Ru3HfC [Pm-3m] / SevenNet-l3i5 (machine-learned potential) / V/N 13.6 A^3/atom
Al6Se5S [P3m1], at a pressure of 2 GPa / HSE06+D3 / calculated band gap Eg 1.74 eV
Hf3S5Se [Cm] / PBEsol0 / calculated minimum direct band gap 2.513 eV [experiment: Hf3S5Se (alloy, P-3m1): band gap = 1.73 eV (300 K, optical absorption edge)]
Rb2SnCl6 [Fm-3m], on the lattice of K2SnCl6 / r2SCAN / calculated band gap Eg 2.99 eV [experiment: unstrained Rb2SnCl6 (Fm-3m): optical gap = 4.42 eV (powder, diffuse reflectance)]
SnZnGe2O6 [R3], R3 order with 42% unlike pairs / HSE06 / calculated band gap Eg 3.85 eV
Ge3Nb3N4O6 [Amm2] / SevenNet-0 (machine-learned potential) (remark: without LO-TO splitting) / highest Γ-point phonon frequency 660 1/cm
orthorhombic potassium metaaluminate, +1.6% (001) biaxial strain / r2SCAN / a 5.505 Å / unit cell dimension b 11.06 Å / c lattice constant 15.25 Å / density ρ 2.806 g/cc / average nearest-neighbor distance ⟨dNN⟩ 2.006 Å / minimum distance from O to its nearest neighbors 1.758 Å [experiment: KAlO2 (Pbca): a = 5.448, b = 10.916, c = 15.445 Å (diffraction, on the paper's own axes)]
Ru6CoRh [Pm-3] / r2SCAN / V/N 13.7 A^3/atom
Sn2GaLu [P4/nmm] / HSE06 / mean density of states in a window of roughly ±0.2 eV centred on EF 0.320 states/eV per atom
AuY [Cmcm] / HSE06 / calculated band gap Eg 0.00 eV
C2H10BN [P2_1/c], at a pressure of 1.5 GPa / AK13 (remark: doubtful) / conduction-band effective mass 2.70 m0
Nb4SO7 [R3] / PBEsol / ΔHf -2.27 eV/atom
Ti5Co6Ta [Cmmm], at a pressure of 20 GPa / SevenNet-l3i5 (machine-learned potential) (remark: doubtful: it relaxed to a cell whose proportions differ from the given one's by over 8%) / V/N 12.2 A^3/atom
AlYCl6 [C2] / HSE06+D3 / calculated band gap Eg 5.99 eV
AsS2 [C2/m], -1% [010] uniaxial strain / HSE06+D3 / V/N 23.3 A^3/atom
CsMg4SbBi2 [P4/mmm] / r2SCAN / directionally averaged hole effective mass (harmonic mean) 0.326 m0 / G_VRH 15.91 GPa / Young's modulus E in the Hill approximation 38.83 GPa / elastic stiffness c11 61.66 GPa / elastic stiffness c12 9.12 GPa
zinc-blende SiGe / PBE0 / calculated band gap Eg 1.76 eV [experiment: Si0.5Ge0.5 (alloy, amorphous): optical gap = 1.45 eV (film, hydrogenated a-Si,Ge:H, about 50 at.% Ge, glow discharge, Tauc plot)]
CrCsSe2 [R-3m] / DD-PBE0 / calculated band gap Eg 1.67 eV
PdVSi [Pnma] / PBEsol+SOC / net magnetization 0.18 μB per atom
Tl2YBiS4 [Cmmm], P2/m order with 62% unlike pairs / PBEsol / mean density of states in a window of roughly ±0.4 eV centred on EF 0.404 states/eV per atom / relative energy vs. the P2/m ordering with 46% heteroatomic pairs 267.9 meV atom⁻¹
Ca2IrBiO6 [R-3] / PBEsol / calculated band gap Eg 0.00 eV
ilmenite-type magnesium metastannate [R-3] / PBEsol / ΔHf -2.20 eV/atom
CuTa [P4/nmm] / r2SCAN / mean density of states in a window of roughly ±0.2 eV centred on EF 0.732 states/eV per atom / average Fermi velocity 4.663 10⁵ m/s / G_VRH 42.91 GPa / Young's modulus E in the Hill approximation 119.5 GPa / Voigt-Reuss-Hill Poisson ratio ν_VRH 0.393 / isotropic aggregate VP 4.229 km s⁻¹
Hg4PbCdSe2Te4 [C2] / r2SCAN+rVV10 / ΔHf -0.26 eV/atom